Simulation summary

AM05 run on CsCl-type MnHg (space group Pm-3m) finished: magnetization M = 0.00 μB/atom
DFT (r2SCAN) run on cubic Laves phase GdNi2 finished: magnetization M = 0.00 μB/atom [experimental value: saturation moment per atom = 2.37 μB (cubic, low temperature, magnetization)]
AM05 run on α-Co (space group P6_3/mmc, #194) finished: magnetization M = 1.55 μB/atom [experimental value: saturation moment per atom = 1.751 μB]
DFT (PBEsol) run on rhombohedral strontium vanadium manganese oxide Sr3VMnO8 (space group R3m, #160), (0001) biaxial strain, ε = +2% finished: magnetization M = 0.15 μB/atom
PBE+U run on GdY2Ni3Ga (space group Cmcm) finished: magnetization M = 1.03 μB/atom
LAK run on tetragonal Fe-Co-Ni compound FeCo2Ni (space group P4/mmm, #123) finished: magnetization M = 1.82 μB/atom
DFT (PBE) run on monoclinic copper vanadium oxide Cu2V2O7 (space group C2/m, #12), applied [100]–[010] shear of +3.38% finished: magnetization M = 0.00 μB/atom
hybrid DFT (HSE06) run on YVSe2Te2 (space group P-6m2) finished: magnetization M = 0.00 μB/atom
DFT (PBE) run on Ba2FeNbO6 (space group P4/mmm), -3% biaxial strain in the (001) plane (remark: not the ground state) finished: magnetization M = 0.41 μB/atom
DFT (PBEsol) run on orthorhombic vanadium selenide VSe (space group Cmcm, #63), applied [010]–[001] shear of +0.75% finished: magnetization M = 0.00 μB/atom
r²SCAN+rVV10 run on C15 Fe2Zr, [110] axis strained uniaxially by -2.25% finished: magnetization M = 1.12 μB/atom [experimental value: unstrained Fe2Zr (Fd-3m): net moment = 1.05 μB/atom (at 4.2 K)]
DFT (PBE) run on TiVO4 (space group Pmn21), +1.5% biaxial strain in the (001) plane finished: magnetization M = 0.17 μB/atom
DFT (PBEsol) run on orthorhombic Mn-Ir-Au compound MnIr2Au (space group Pmm2, #25) (remark: not the ground state) finished: magnetization M = 0.79 μB/atom
MS2 run on trigonal chromium tantalum niobium carbide CrTaNbC3 (space group P3m1, #156) finished: magnetization M = 0.32 μB/atom
PBE+U run on monoclinic Fe3Li2O8Sb (space group Cc, #9) finished: magnetization M = 0.00 μB/atom
DFT (r2SCAN) run on triclinic nickel chromium gallium oxide Ni2CrGa3O8 (space group P1, #1) finished: magnetization M = 0.00 μB/atom
PBE+U run on triclinic Ge2MnO7Rb4 (space group P-1, #2) finished: magnetization M = 0.36 μB/atom
DFT (PBEsol) run on trigonal CCrFeN (space group P3m1, #156) finished: magnetization M = 0.60 μB/atom
DFT (PBEsol) run on CoNi3 (space group Cmmm), -1% biaxial strain in the (001) plane finished: magnetization M = 0.91 μB/atom [experimental value: unstrained CoNi3 (alloy, Fm-3m): saturation moment per atom = 0.9625 μB (magnetic induction)]
PBEsol+U run on tetragonal strontium magnesium nickel oxide SrMgNi4O8 (space group I-4m2, #119), ferromagnetically ordered finished: magnetization M = 0.29 μB/atom
DFT (PBE) run on hexagonal barium iron phosphide BaFe9P5 (space group P6_3/mmc, #194) finished: magnetization M = 0.67 μB/atom
TPSS run on tetragonal Nb-Mo-Co compound NbMoCo6 (space group P4/mmm, #123) finished: magnetization M = 0.26 μB/atom
PBE+D3(BJ) run on trigonal vanadium hafnium tantalum sulfide VHfTaS6 (space group P3m1, #156), [1-100] axis strained uniaxially by +1% finished: magnetization M = 0.12 μB/atom
rev-vdW-DF2 run on hexagonal Br2CrP2W (space group P-6m2, #187), with the lattice vectors of WMoP2Br2 finished: magnetization M = 0.35 μB/atom
LAK run on trigonal tin rhenium sulfide SnReS4 (space group P3m1, #156), external pressure of 1 GPa finished: magnetization M = 0.20 μB/atom
LDA (VWN) run on tetragonal barium ruthenium niobium oxide Ba2RuNbO6 (space group P4/mmm, #123), (001) biaxial strain, ε = +3% finished: magnetization M = 0.10 μB/atom
SCAN run on monoclinic lithium nickel oxide LiNiO2 (space group C2/m, #12) finished: magnetization M = 0.25 μB/atom
DFT (PBEsol) run on rhombohedral CoOPdTe (space group R3m, #160) finished: magnetization M = 0.57 μB/atom
DFT (PBEsol) run on cubic lead titanium molybdenum oxide Pb2TiMoO6 (space group Fm-3m, #225) (remark: doubtful) finished: magnetization M = 0.05 μB/atom
DFT (PBEsol) run on L12 Fe3Pt (space group Pm-3m, #221) finished: magnetization M = 2.02 μB/atom [experimental value: saturation moment per atom = 2.2 μB (Cu3Au (L1_2) type, ordered, extrapolated to 0 K, magnetization)]
mBJ run on cubic perovskite F3KNi finished: magnetization M = 0.00 μB/atom
optB88-vdW run on monoclinic cesium chromium sulfide Cs4Cr2S5 (space group Cm, #8) finished: magnetization M = 0.55 μB/atom